{"compound": "ReSSe", "system": "two-dimensional structure, constrained to the WSSe lattice", "method": "DFT-PBE", "remark": "doubtful", "workfunction [eV]": 4.32}
{"compound": "Si", "space_group": "Ia3̄", "method": "SCC-DFTB (tight binding)", "total energy per atom referenced to the hexagonal diamond (lonsdaleite) phase [meV/atom]": 192.7}
{"compound": "alpha-Sn", "method": "DFT-PBEsol", "remark": "without LO-TO splitting", "maximum zone-center phonon frequency (no LO-TO splitting) [cm^-1]": 181, "lab value": "Sn (diamond cubic (alpha-Sn), Fd-3m): highest zone-centre phonon = 198 cm⁻¹ (film, 300 K, Raman spectroscopy)"}
{"compound": "AgCuCl2", "space_group": "R3m", "method": "DFT-PBEsol", "lowest optical-branch frequency at the BZ center (negative for an imaginary mode) [cm^-1]": 12.92}
{"compound": "wurtzite ZnO", "space_group": "P63mc", "method": "MACE-MPA-0+D3(BJ) (machine-learned potential)", "remark": "without LO-TO splitting", "maximum zone-center phonon frequency (no LO-TO splitting) [cm^-1]": 521, "lab value": "highest zone-centre phonon = 552 cm⁻¹ (the silent B1 mode, at 10 K, by inelastic neutron scattering, on a single crystal)"}
{"compound": "Sn₂HfGeN₄", "space_group": "Cm", "system": "+2.25% uniaxial deformation along [100]", "method": "DFT-PBE", "d_max from Hf to its first coordination shell [angstrom]": 2.094, "mean lateral strain ε_lat [%]": -0.473}
{"compound": "Sc₅TiN₆", "space_group": "P3̄m1", "method": "PET-OMat-S (machine-learned potential)", "VRH shear modulus G [GPa]": 157.8, "Hill-averaged Young's modulus [GPa]": 375.6, "elastic stiffness constant C11 [GPa]": 417.2, "elastic stiffness constant C12 [GPa]": 99.48, "elastic stiffness constant C13 [GPa]": 90.41, "elastic stiffness constant C33 [GPa]": 426.0}
{"compound": "Na5FBr4", "space_group": "I4/mmm", "method": "DFT-PBE", "CBM effective mass [m_0]": 0.38}
{"compound": "Ge₅C₃", "space_group": "Pmm2", "method": "LAK", "DOS within ~0.2 eV of EF [states/eV per atom]": 0.089}
{"compound": "TaSe₂", "system": "two-dimensional structure, uniaxial ε = +1.5% along the shortest lattice translation", "method": "DFT-r2SCAN", "lowest optical-branch frequency at the BZ center (negative for an imaginary mode) [cm^-1]": 133.8}
{"compound": "Mg₃FeTe₄", "space_group": "P4̄m2", "system": "+2.4% (110) biaxial strain", "method": "MACE-MPA-0 (machine-learned potential)", "volume [Å^3/atom]": 33.4}
{"compound": "TaSi₂CGe₂", "space_group": "P3m1", "method": "PET-MAD-S 1.6 (machine-learned potential)", "volume [Å^3/atom]": 18.3}